First-principles data

Crystal & Space group & Case & Functional & Remark & Result & observed \\
\hline
monoclinic GaAu & P2$_{1}$/m, no. 11 & - & r²SCAN & - & volume 17.8 Å³ per atom & GaAu (Pnma): volume = 17.14 Å³/atom (diffraction) \\
monoclinic Zn$_{16}$GeSi$_{15}$As$_{16}$P$_{16}$ & C2, no. 5 & - & r2SCANh & - & calculated band gap 1.88 eV & - \\
trigonal Cd$_{7}$Tb$_{2}$ (0001) & P-3m1, no. 164 & - & r²SCAN & on (0001), next to Cd and Tb & energy of H2O's fragments side by side in r2SCAN -0.33 eV & - \\
hexagonal WN$_{2}$ & P6$_{4}$22, no. 181 & neutral tungsten-site vacancy, at the W-rich extreme & r²SCAN & - & defect formation energy 6.97 eV & - \\
rhombohedral NiBa$_{16}$Ge$_{16}$Si$_{15}$ & R3, no. 146 & - & r²SCAN & - & calculated band gap 0.00 eV & - \\
double perovskite YBa$_{2}$SbO$_{6}$ & - & - & evGW0 & - & calculated band gap 6.69 eV & - \\
tetragonal InAgSiSe$_{4}$ (101) & I-4, no. 82 & - & r2SCAN+rVV10 & may be polar & surface energy 0.55 J/m² & - \\
tetragonal TcU$_{2}$N$_{2}$ & I4/mmm, no. 139 & - & r²SCAN & - & elongation of the equilibrium shape 1; flatness of the equilibrium shape 1.082; share of the equilibrium shape on its main form of face 32 %; mean surface energy of the equilibrium shape 1.63 J/m²; formation energy of a 5 nm particle -0.981 eV per atom; sphericity of the equilibrium shape 0.95 & - \\
tetragonal Ru$_{5}$Ta$_{3}$B$_{2}$ (211) & P4/mbm, no. 127 & - & r2SCAN+rVV10 & - & surface energy 3.57 J/m² & - \\
tetragonal CdAg$_{2}$SiSe$_{4}$ & I-42m, no. 121 & - & a fit to the RPA's screening (on r2SCAN's bands) & - & inverse range of the screening 1.21 Å⁻¹ & - \\
Zn16PbSi16Sb31 & C2 & (11-1) surface & r²SCAN & - & surface energy 0.62 J/m² & - \\
monoclinic HfTh$_{2}$Rh$_{2}$Er$_{2}$O$_{12}$ & C2/m, no. 12 & neutral oxygen-site vacancy, at the O-rich extreme & r²SCAN & - & defect formation energy 3.38 eV & - \\
calcium ferrite-type Sc$_{2}$SrO$_{4}$ & - & - & HSE & - & calculated least direct gap 5.15 eV; calculated band gap with spin-orbit coupling 5.15 eV & - \\
tetragonal Sn$_{2}$Zn$_{2}$Ba (103) & I4/mmm, no. 139 & - & r²SCAN & - & adsorption energy of whole CH4 in r2SCAN -0.15 eV & - \\
alpha-NiS & P63/mmc & interstitial F & r²SCAN & may include the filling of a band, for that concentration alone, with a doubt in its output, with the framework broken & binding energy of one added F atom -1.29 eV & - \\
tetragonal Nb$_{5}$Si$_{3}$ & I4/mcm, no. 140 & - & r²SCAN & - & bulk modulus 205 GPa & - \\